How well do first-principles methods describe C6N3S2F4 (C2/c)?

Volume. Calculations give 12.63 Å³/atom with r²SCAN+rVV10. In the lab it is 13.14 Å³/atom (90 K, diffraction).